First-principles data

compound; space group; case; functional; remark; formation energy [eV/atom]; measured
CdBe3S2Se2; #160; -; PBEsol; -; -0.75; -
GaIn2Sb2As; #44; -; PBE+D3(BJ); -; -0.10; -
Nb2SSe3; #156; -; PET-OMat-S (machine-learned potential); doubtful: it includes the strain energy of another functional's geometry; -0.86; -
HfTiO4 (hafnium titanate); #8; -; rSCAN; doubtful: it includes the strain energy of another functional's geometry; -3.58; HfTiO4 (orthorhombic alpha-PbO2 type, disordered, Pbcn): formation enthalpy = -2034 kJ/mol, or -3.513 eV/atom (powder, 298 K, oxide-melt solution calorimetry with tabulated oxide enthalpies)
Al2Sc2YN5; #71; -; rev-vdW-DF2; doubtful: it includes the strain energy of another functional's geometry; -1.63; -
SnTiS4; P3m1; -; r2SCAN+D3(BJ); -; -1.05; -
RuBiO3; #99; -; PBE; doubtful: it includes the strain energy of another functional's geometry; -0.68; -
In2Ba3O5F2; #139; -; PBEsol; -; -2.56; -
delta-MoN; P63mc; -; LDA; doubtful: it includes the strain energy of another functional's geometry; -1.05; MoN (phase not stated): formation enthalpy = -70 kJ/mol, or -0.363 eV/atom
Y4PO4I; #12; -; r2SCAN+rVV10; doubtful: it includes the strain energy of another functional's geometry; -3.18; -
RuNiSr3O6; #167; -; PBE+U; -; -2.36; -
ScHfLaKO6; #216; -; PBEsol; -; -3.01; -
NiPt3Zr4Ge4; #160; -; optB88-vdW; doubtful: it includes the strain energy of another functional's geometry; -0.94; -
Fe2Li7KO6; #12; -; PBE+U; -; -1.89; -
CuInI3Br; Cm; -; optB88-vdW; doubtful: it includes the strain energy of another functional's geometry; -0.71; -
Al2CuCo; #123; -; LAK; doubtful: it includes the strain energy of another functional's geometry; -0.30; -
SnAl2Zn3O8; #8; -; PBEsol; -; -2.07; -
Mg3As2 (magnesium arsenide); #224; -; PBE+D3; -; -0.48; Mg3As2 (phase not stated): formation enthalpy = -371.5 kJ/mol (298 K)
GaSc3N4; Imma; -; PET-OMat-S (machine-learned potential); -; -1.45; -
NbO2 (niobium dioxide); -; two-dimensional (2D) nanosheet; PBEsol; -; -2.37; -
HgMgSe2; #156; -; PET-OMat-S (machine-learned potential); -; -0.71; -
GaLiSTe; #39; -; PBE; -; -0.78; -
ferroelectric LiNbO3; R3c; -; WC; -; -2.70; formation enthalpy = -1365.2 kJ/mol (hexagonal, 298 K)
ZrTiS4; P21; -; PBE; -; -1.30; -
YGaAl6N8; C2/m; -; MACE-MPA-0 (machine-learned potential); -; -1.00; -
In2AsSb; R3m; -; SevenNet-l3i5 (machine-learned potential); -; -0.16; -
La2Se2HI; Pmm2; -; LDA; doubtful: it includes the strain energy of another functional's geometry; -1.69; -
Hf2N2O; #12; -; PBEsol; -; -2.34; -
SnZn2O3; C2; -; PBE; -; -1.25; -
RuNb2WC4; Pmm2; -; LDA; doubtful: it includes the strain energy of another functional's geometry; -0.11; -
PbTiO3 (PTO); #38; -; r2SCAN; -; -2.58; PbTiO3 (macedonite, P4mm): formation enthalpy = -1198.7 kJ/mol, or -2.4847 eV/atom (298.15 K)
ScNbO4 (scandium niobate); #65; -; PBE; -; -3.06; -